{"compound": "rhombohedral B6P (boron subphosphide)", "space_group": "R-3m", "system": "(0001) slab, 7.9 Å film", "method": "GGA-PBE", "conduction band minimum below the vacuum level [eV]": 4.3}
{"compound": "4H-tin(IV) sulfide", "system": "2D sheet, 1 layer", "method": "PBE+D3", "ionization energy [eV]": 6.8, "experiment": "SnS2 (P-3m1): ionisation energy 6.44 eV (single crystal, 300 K, slight surface contamination, possible band bending, XPS)"}
{"compound": "orthorhombic SrPbTi2O6", "space_group": "Pmm2", "system": "neutral oxygen self-interstitial, 40-atom cell", "method": "GGA-PBEsol", "largest displacement magnitude among host-lattice atoms [angstrom]": 0.767}
{"compound": "hexagonal MoP (molybdenum phosphide)", "space_group": "P-6m2", "system": "(11-20) slab, 8.0 Å film", "method": "GGA-PBEsol", "remark": "doubtful: it includes the strain energy of another functional's geometry", "E_surf [J/m2]": 2.7}
{"compound": "cubic MgO (magnesia)", "space_group": "F-43m", "method": "GGA-PBEsol", "theoretical Eg [eV]": 3.4, "experiment": "MgO (rock-salt, Fm-3m): band gap 7.8 eV (approximate)"}
{"compound": "(100) B19 WIr surface", "system": "13.3 Å film", "method": "DFT-LDA", "density of states N(E) averaged over approximately EF ± 0.2 eV [states/eV per atom]": 0.679}
{"compound": "Cs2SnI6", "space_group": "Fm-3m", "system": "(111) surface, 20.0 Å film", "method": "HSE03", "theoretical Eg [eV]": 0.8}
{"compound": "GeBi2Te4", "space_group": "R3m", "system": "sheet, 1 layer", "method": "r2SCAN meta-GGA", "remark": "doubtful", "ionization energy [eV]": 4.8}
{"compound": "rutile titania", "space_group": "P42/mnm", "method": "PW91", "remark": "doubtful: it includes the strain energy of another functional's geometry", "ΔHf [eV per atom]": -3.1, "experiment": "formation enthalpy -943.9 kJ/mol, or -3.261 eV/atom (298 K, CODATA review of thermochemical data)"}
{"compound": "ThReB4", "space_group": "Cmmm", "system": "Fe substituting for Re, 1 in 4", "method": "GGA-PBEsol", "energy of substitution [eV]": 0.2}
{"compound": "(100) orthorhombic TiPdSi2 surface", "space_group": "Pmn21", "system": "7.8 Å film", "method": "GGA-PBEsol", "average nearest-neighbor distance ⟨dNN⟩ [angstrom]": 2.494, "vertical distance between the film's topmost and bottommost nuclei [angstrom]": 6.080, "shortest interatomic contact [angstrom]": 2.450}
{"compound": "Sc2In2Al3GaO12", "space_group": "R3", "method": "revTPSS", "CBM effective mass [m₀]": 0.35}
{"compound": "monoclinic ZrO2", "space_group": "P21/c", "system": "(001) surface, 5.2 Å film", "method": "HSE06@PBE", "ionization energy [eV]": 8.3}
{"compound": "tetragonal SrSnP", "space_group": "P4/nmm", "method": "revPBE", "remark": "doubtful: it includes the strain energy of another functional's geometry", "ΔHf [eV per atom]": -0.8}
{"compound": "Cd3ZnS2Se2", "space_group": "P3m1", "system": "Mg substituting for Zn, 1 in 4", "method": "r2SCAN meta-GGA", "energy of substitution [eV]": -1.6}
{"compound": "(010) monoclinic ordered Al0.5Ga0.5As surface", "space_group": "Cm", "system": "6.0 Å film", "method": "rSCAN", "conduction band minimum below the vacuum level [eV]": 4.5}
{"compound": "tetragonal HfGeSi4N8", "space_group": "I-4", "method": "SCAN", "remark": "doubtful: it includes the strain energy of another functional's geometry", "ΔH_mix relative to GeSi2N4 (I-42d) and HfSi2N4 (I-42d) [meV atom⁻¹]": 59.38}
{"compound": "(110) tetragonal CoRu surface", "space_group": "P4/mmm", "system": "3.6 Å film", "method": "MACE-MPA-0 (machine-learned potential)", "E_surf [J/m2]": 2.3}
{"compound": "(11-20) hexagonal Ti2InC surface", "space_group": "P63/mmc", "system": "7.8 Å film", "method": "PET-MAD-S 1.6 (machine-learned potential)", "E_surf [J/m2]": 2.3}
{"compound": "monoclinic ordered In0.5Al0.25Ga0.25P0.5As0.5", "space_group": "Pm", "method": "DFT-LDA", "ΔH_mix relative to InGaPAs (Pmn21) and InAlPAs (Pmn21) [meV atom⁻¹]": 0.584}
{"compound": "InGaNSb", "space_group": "P3m1", "system": "(11-20) surface, 7.8 Å film", "method": "GGA-PBEsol", "ionization energy [eV]": 4.6}
{"compound": "trigonal MgAl2H8 (magnesium aluminum hydride)", "space_group": "P-3m1", "method": "PET-MAD-S 1.6+D3(BJ) (machine-learned potential)", "mean atomic volume [A^3/atom]": 12}
{"compound": "wurtzite MgSe", "space_group": "P63mc", "system": "(11-20) surface, 4.2 Å film", "method": "GGA-PBEsol", "E_surf [J/m2]": 0.4}
{"compound": "(11-20) rhombohedral ordered In0.25Ga0.5Al0.25Sb surface", "space_group": "R3m", "system": "8.8 Å film", "method": "PET-OMat-S (machine-learned potential)", "E_surf [J/m2]": 0.4}
{"compound": "(110) cubic Sr2HfSiO6 surface", "space_group": "Fm-3m", "system": "8.2 Å film", "method": "HSE06@PBE", "theoretical smallest direct gap [eV]": 2.772}
{"compound": "rhombohedral CdInGaO4", "space_group": "R3m", "method": "GGA-PBEsol", "theoretical Eg [eV]": 0.7}
{"compound": "(0001) hexagonal HfNi3 surface", "space_group": "P63/mmc", "system": "12.9 Å film", "method": "GGA-PBE", "E_surf [J/m2]": 2.0}
{"compound": "SnGe4C", "space_group": "P3m1", "system": "(11-20) surface, 7.7 Å film", "method": "GGA-PBE", "workfunction [eV]": 4.1}
{"compound": "MoW2Al", "space_group": "Imm2", "method": "PET-MAD-S 1.6 (machine-learned potential)", "compression modulus [GPa]": 210}
{"compound": "NaMnSb", "space_group": "P4/nmm", "system": "neutral Sb-on-Na antisite, 24-atom cell, from the pure elements", "method": "GGA-PBEsol", "defect formation energy [eV]": 1.3}
{"compound": "(010) orthorhombic YSc3InN5 surface", "space_group": "Imm2", "system": "9.2 Å film", "method": "PET-OMAD-S (machine-learned potential)", "E_surf [J/m2]": 1.1}
{"compound": "(001) monoclinic IrCo surface", "space_group": "C2/m", "system": "12.9 Å film", "method": "RPBE", "remark": "doubtful: it includes the strain energy of another functional's geometry", "E_surf [J/m2]": 2.9}